{"formula": "SrSnSi5N8", "sg": "Pmn21", "xc": "HSE06", "mean atomic volume [Å³/atom]": 12.2}
{"formula": "Ba16CuAl6TaSb8S40", "sg": "Cm", "xc": "HSEsol", "mean atomic volume [Å³/atom]": 26.7}
{"formula": "Na2Ca3(BN2)2(CN2)", "sg": "P42/nnm", "xc": "r2SCAN0", "mean atomic volume [Å³/atom]": 13.6}
{"formula": "BaTi4O9", "sg": "Pmmn", "xc": "HSE06", "mean atomic volume [Å³/atom]": 12.4}
{"formula": "Mn11NiP23N", "sg": "P1", "xc": "r²SCAN", "mean atomic volume [Å³/atom]": 13.5}
{"formula": "Ba16AcSn15O47F", "sg": "P1", "xc": "B3LYP", "mean atomic volume [Å³/atom]": 14.9}
{"formula": "α-B6O", "xc": "r²SCAN", "mean atomic volume [Å³/atom]": 7.3, "measured": "volume 7.34 Å³/atom (diffraction)"}
{"formula": "Be2TaN3", "sg": "Cmc21", "xc": "r²SCAN", "mean atomic volume [Å³/atom]": 9.5}